Calculated properties

1. Mg3AlGaS6 (space group R3m): DFT-PBEsol elastic Debye temperature 290.4 K
2. Ba₂SnPbO₆ (space group C2/m), +2% [100] uniaxial strain, lateral dimensions fixed: DFT-r2SCAN (remark: without LO-TO splitting) highest zone-center phonon 667 cm-1
3. ordered Ta₀.₂Nb₀.₈N (space group P-6m2): DFT-PBEsol lowest optical phonon at the zone centre (negative if imaginary) 103.2 cm⁻¹
4. Sr₂In (space group I4/mmm): DFT-PBEsol theoretical band gap 0.00 eV
5. ordered InGa₀.₅Al₀.₅Sb₀.₅As₂.₅ (space group Cm), under uniaxial strain of +4.5% in the [001] direction: B1WC theoretical smallest direct gap 1.226 eV
6. SrIn5 (space group P6/mmm), +1.12% shear strain between [11-20] and [0001]: rev-vdW-DF2 density of states within about 0.2 eV of the Fermi level 0.495 states/eV per atom
7. zinc-blende ZnSe (space group F-43m), +2% biaxial strain in (110), no Poisson relaxation: revPBE0 theoretical band gap 2.92 eV [measured: unstrained ZnSe (F-43m): band gap 2.82 eV]
8. LaAlTa2O8 (space group P2/m): DFT-PBEsol (remark: without LO-TO splitting) highest zone-center phonon 811 cm-1
9. YNbO₄ (space group Cmmm): r²SCAN0 theoretical band gap 4.95 eV [measured: YNbO4 (C2/c): band gap 4.4 eV (transmittance)]
10. TaVTi₄Ga₂ (space group I4/mmm), (001) biaxial strain, ε = -2%: SevenNet-l3i5 (machine-learned potential) (remark: doubtful: it relaxed to a cell whose proportions differ from the given one's by over 8%) lowest optical phonon at the zone centre (negative if imaginary) -32.36 cm⁻¹
11. ZnFeSb (space group P4/nmm), constrained to the CuFeSb lattice: DFT-HSE06 density of states within about 0.2 eV of the Fermi level 0.126 states/eV per atom, spin polarisation near the Fermi level 71.92 %, largest spin moment on one atom 3.071 μB
12. K₂HgBr₃Cl (space group Cm): DFT-PBEsol elastic Debye temperature 138.8 K
13. ordered In₀.₇₅Al₀.₂₅Sb₀.₂₅P₀.₇₅ (space group Pmm2): PET-OMAD-S (machine-learned potential) (remark: without LO-TO splitting) highest zone-center phonon 390 cm-1
14. InB4PSb2As2 (space group P1): DFT-HSE06 (remark: doubtful: it includes the strain energy of another functional's geometry) energy of mixing from InB4PSb4 and InB4PAs4 in the I-4 structure 27.48 meV/atom
15. AgAlP₂Se₅S (space group P1): RS-DDH theoretical smallest direct gap 2.500 eV
16. ordered Cs₀.₅K₁.₅AgAs (space group Pm): HLE16 (remark: doubtful) hole mass (harmonic mean over directions) 5.207 m_e
17. Zr3Zn (space group Pm-3n): PET-OMAD-S (machine-learned potential) volume 19.9 Å³/atom
18. Zr2Co (space group I4/mcm): PET-OMat-S (machine-learned potential) formation energy -0.26 eV/atom [measured: formation enthalpy -79.19 kJ/mol, or -0.2736 eV/atom (298 K, direct synthesis calorimetry)]
19. Ti₃Cu₂ (space group I4/mmm), P = 8 GPa: DFT-r2SCAN change in volume -5.238 %
20. Pb4Se2STe (space group Cm), -1% uniaxial strain along [001]: HISS+SOC volume 30.1 Å³/atom
21. YInF₄ (space group C2/c), constrained to the ScInF₄ lattice: DD-RSH-CAM theoretical smallest direct gap 4.087 eV
22. γ′-Ni₃Al, (110) biaxial strain, ε = +3.6%: DFT (LDA) (remark: doubtful: the smearing may have much effect on the result) spin polarisation near the Fermi level -19.57 %, largest spin moment on one atom 0.135 μB [measured: unstrained Ni3Al (cubic Cu3Au type (L1_2), Pm-3m): ordered moment 0.075 μB (for Ni, magnetisation)]
23. Cu₂O (space group Pn-3m), P = 8 GPa: DFT-PBEsol (remark: without LO-TO splitting) highest zone-center phonon 711 cm-1 [measured: Cu2O (Pn-3m) at ambient pressure: highest zone-centre phonon 79 meV (Γ4- (Γ15-) mode)]
24. Ti4Pt4PbSi3 (space group I-42m): PET-OMAD-S (machine-learned potential) lowest optical phonon at the zone centre (negative if imaginary) 96.39 cm⁻¹, mean lattice thermal conductivity at 300 K 14.94 W/(m K), lattice thermal conductivity across the c axis at 300 K 15.79 W/(m K), lattice thermal conductivity along the c axis at 300 K 13.23 W/(m K), mean lattice thermal conductivity at 300 K with a single isotope of each element 15.19 W/(m K)
25. MnO (space group F-43m): DFT-r2SCAN lattice constant a 4.769 Å, density 4.344 g/cm³, mean distance to the nearest neighbour 2.065 Å, mean distance from Mn to its 4 nearest neighbours 2.065 Å [measured: MnO (Fm-3m): density 5.39 g/cm³ (single crystal, 298 K)]
26. Fe₆Ni₃SiGe₂ (space group Imm2): MS1 density of states within about 0.4 eV of the Fermi level 0.490 states/eV per atom, spin polarisation near the Fermi level -17.91 %, largest spin moment on one atom 2.818 μB
27. NaLuO₂ (space group P6₃/mmc): r²SCAN+D3(BJ)-ATM lowest optical phonon at the zone centre (negative if imaginary) 35.20 cm⁻¹, mean electronic relative permittivity 3.424, long-wavelength refractive index (mean over directions) 1.850, birefringence (extraordinary less ordinary index) -0.229
28. chalcopyrite CuInS₂ (space group I-42d), (001) biaxial strain, ε = +2%: SOGGA energy relative to the unstrained cell 3.380 meV/atom, mean in-plane stress, positive in tension 1.357 GPa
29. Mo₂AlC MAX phase: DFT-PBEsol (remark: without LO-TO splitting) highest zone-center phonon 675 cm-1
30. V₄Rh (space group I4/m): DFT-PBEsol bulk modulus 226 GPa
31. ordered SrRu₂Si₀.₅Ge₁.₅ (space group Amm2): PET-OMat-S (machine-learned potential) transverse speed of sound in a polycrystal 2.742 km/s, elastic Debye temperature 335.4 K
32. Rb₃TeH (space group Pm-3m): DFT-HSE06 volume 35.7 Å³/atom